Mg₅MnRh₆ intermetallic [Cmmm] was studied in r2SCAN, from the Fermi surface, where its average plasma frequency ωp equals 4.18 eV.
In the lab, Li2ZrO3 (C2/c) shows a smallest direct gap of 5.5 eV (powder, UV-vis diffuse reflectance). monoclinic lithium zirconate was studied in HSE06, where its theoretical lowest direct bandgap equals 5.52 eV.
Sc₄GeSe₃ [I4/mmm] was studied in r2SCAN+rVV10, where its mean atomic volume equals 20.3 A^3/atom.
Interstitial B in TaW7 [Im-3m] was studied in r2SCAN, where its binding energy of a single interstitial B atom equals -1.62 eV, its excess volume of the cell with one added B atom over the pristine cell equals 10.5 Å³ and its change in total cell magnetisation on addition of one boron atom equals 0.00 μB.
PbSb2O6-type calcium metaantimonate was studied in an optimally tuned hybrid (PBE-based, with a spin-orbit correction), where its theoretical difference between the minimum direct gap and the fundamental gap with the optimally tuned hybrid functional equals 0.31 eV.
Within the study of adsorption in HSE06+D4 (starting from r2SCAN's structures), the WTe₃O₁₂(001) surface [P-1] is found to have a ΔE_ads(OH) at the HSE06-D4 level of 1.79 eV.
the thallium indium sulfide Tl₃InS₂ [P31m] was studied in HSE06, where its theoretical lowest direct bandgap equals 1.01 eV and its theoretical band gap including spin-orbit coupling equals 0.67 eV.
ErAgSn intermetallic [P6₃mc] was studied in r2SCAN (remark: 4f levels left out), where its theoretical energy band gap equals 0.00 eV.
the lead lanthanum sulfide PbLa₂S₄ [I-42d] was studied in the study of doping limits (r2SCAN+rVV10, against HSE06's band edges), where its upper limit of the Fermi level under n-type doping, measured down from the CBM equals 0.89 eV and its Fermi-level limit for hole doping, measured upward from the top of the valence band equals 1.45 eV.
Within r2SCAN, a dilute Hf solute in NiPdSi2 [P21/m] is found to have a solution energy of Hf of 0.17 eV, an enthalpy of solution of Hf at saturation of 2.12 eV and a misfit volume of Hf of 8.1 Å³.
The (001) facet of magnesium nickel oxide MgNi₂O₄ [I4₁/amd] was studied in r2SCAN+U+rVV10, where its surface energy per unit area equals 1.06 J m-2.
Within PBEsol, the lead protactinium nitride PbPa₁₅N₁₆ [Im-3m] is found to have a modulus of rigidity of 85 GPa and a Young's modulus of 227 GPa.
ScNi [Pm-3m] was studied in PBEsol, where its ρ equals 5.66 g/cm³, its decomposition energy (negative if stable) equals -48 meV atom⁻¹ and its density of states at the Fermi level equals 0.67 per eV per atom.
Within the study of a defect in HSE06 (with r2SCAN's lattice and size correction), a Co dopant on a Sr site in strontium tungsten oxide Sr₇W₄O₁₉ [C2/m] is found to have a HSE06 donor charge transition level below the conduction band minimum of 2.82 eV, a HSE06 defect acceptor level above the VBM of 3.81 eV and a distance of the deepest charge transition level from the closer band edge, calculated with HSE06 of 1.43 eV.
Ca16N8BrF7 [P-1] was studied in HSE06, where its magnetic moment equals 0.00 μB per atom.
Within r2SCAN+rVV10, the (100) facet of scandium phosphide ScP₅ [P2₁/m] (atoms: as cut, against: InP) is found to have a semilocal IP of 2.64 eV and a depth of the conduction band minimum below the vacuum level in semilocal DFT of 2.28 eV.